- Cd2STe (P3m1), P3m1 order with 12% unlike pairs: PBE+D3(BJ) volume 29.2 Å³/atom
- GaAlO3 (Pnma): MACE-MPA-0 (machine-learned potential) volume 9.5 Å³/atom
- Ge4S2SeTe (C2/m): r²SCAN volume 21.9 Å³/atom
- NbNaO3 (R3m): r²SCAN volume 12.4 Å³/atom [experiment: NbNaO3 (Pbcm): volume 11.88 Å³/atom (diffraction)]
- LaLuAl2O6 (I-42m), +3.6% uniaxial strain along [001]: GGA-PBE volume 10.7 Å³/atom
- GeSi7 (R3m), +2% biaxial strain in the (0001) plane: LDA volume 20.7 Å³/atom
- TiZrPb2O6 (Pmm2), +0.5% biaxial strain in the (100) plane: MACE-MPA-0 (machine-learned potential) (remark: doubtful: it relaxed to a cell whose proportions differ from the given one's by over 8%) volume 14.8 Å³/atom
- TiTaAl6 (Cmmm): r²SCAN volume 15.6 Å³/atom
- Mo2WNbS8 (Pmm2), -3% uniaxial strain along [100]: PBE+D3(BJ) volume 17.2 Å³/atom
- Nb2TaCN2 (Imm2), -2% biaxial strain in the (010) plane: GGA-PBE volume 10.7 Å³/atom
- SnSi5C2Ge4 (Cm), +2.4% uniaxial strain along [100]: GGA-PBE volume 18.9 Å³/atom
- Fe3Co4Ni2Sn3 (P-3m1): GGA-PBE volume 13.5 Å³/atom